formula & symmetry & case & method & remark & result & lab value \\
\hline
Al1 O4 W1 & Cmmm & (100) surface plane, 12.7 Å film & r²SCAN+SOC & - & density of states within about 0.2 eV of the Fermi level 0.115 states/eV per atom & - \\
Pd8 W1 & I4/mmm & - & mBEEF & - & density of states within about 0.4 eV of the Fermi level 0.782 states/eV per atom & - \\
Ag3 Au8 In2 & Cmmm & neutral Au$_\text{Ag}$ center (12-fold site), 26-atom cell & DFT (r2SCAN) & - & density of states within about 0.4 eV of the Fermi level 0.301 states/eV per atom & - \\
Cs$_2$AgBiCl$_6$ (cesium silver bismuth chloride) & I4/m & - & DFT-PBEsol & without LO-TO splitting & highest zone-center phonon 271 cm-1 & Cs2AgBiCl6 (Fm-3m): highest zone-centre phonon 282 cm⁻¹ (powder, Raman) \\
Al1 Ti2 Zn1 & P4/mmm & (110) surface plane, 9.9 Å film & MS1 & - & density of states within about 0.2 eV of the Fermi level 1.121 states/eV per atom & - \\
SrCa5Se6 & C2/m & (010) surface, 18.9 Å film & HISS & doubtful: it includes the strain energy of another functional's geometry & surface energy 0.90 J/m2 & - \\
SrRhGa3 & I4mm & (100) surface, 10.8 Å film & rev-vdW-DF2 & doubtful: it includes the strain energy of another functional's geometry & surface energy 1.02 J/m2 & - \\
Cr1 Ge2 Ti2 & P4/mbm & - & r²SCAN+SOC & - & density of states within about 0.4 eV of the Fermi level 0.508 states/eV per atom & - \\
As2 Cs1 Na1 Pt1 & Cmcm & - & DFT-PBEsol & - & volume 26.6 Å³/atom & - \\
Sr3Cu2Ga7 & C2/m & (100) surface, 4.6 Å film & DFT (r2SCAN) & - & calculated band gap 0.00 eV & - \\
Se2 Te1 & - & S$_\text{Se}$ center in a sheet, 1 in 24 & hybrid DFT (HSE06) & - & ionization potential 6.04 eV & - \\
Fr2Se & Fm-3m & - & hybrid DFT (HSE06) & - & volume 53.0 Å³/atom & - \\